As measured, undoped MoMgO4 (C2/m) has a band gap of 4.97 eV (single crystal, optical absorption edge). According to DD-RSH-CAM, molybdenum-site vanadium (site 2 of 2) in beta-MoMgO4 (1 in 4) (remark: doubtful) has a computed widest gap near the Fermi level of 4.914 eV.

According to HSE06, Ni2Nb3 (space group I4/mmm) (remark: doubtful: it includes the strain energy of another functional's geometry) has a formation energy of -0.1 eV per atom.

According to r2SCAN, Zr substituting for Cu in B2 PdCu (space group Pm-3m) (1 in 16) (remark: doubtful: the average over energy may be far from the value at the Fermi level itself, and can even change the other way) has a density of states within about 0.4 eV of the Fermi level of 0.422 states/eV per atom.

According to r2SCAN, an AgBaSF(100) slab (space group P4/nmm) (8.4 Å film) has a surface energy of 0.7 J/m².

According to PBEsol+DMFT, TiTe4 (space group P4/mcc) has a largest lasting moment of a d shell in the paramagnet of 0.075 μB, a largest instantaneous moment of a d shell of 1.614 μB and a mass enhancement of the quasiparticles of 1.050.

At the rev-vdW-DF2 level, W2CaB6 (space group Immm) shows a density of states within about 0.4 eV of the Fermi level of 0.277 states/eV per atom.

According to HSE06, the (110) surface of RhAg8 (space group I4/mmm) (12.0 Å film) has a work function of 4.1 eV.

At the HSE06 level, ruthenium-site nickel (NiRu) (site 1 of 3) in Ru3Ta2Si2 (space group R3m) (1 in 12) (remark: doubtful) shows a net spin moment of the cell of 0.250 μB and a largest spin moment on one atom of 0.031 μB.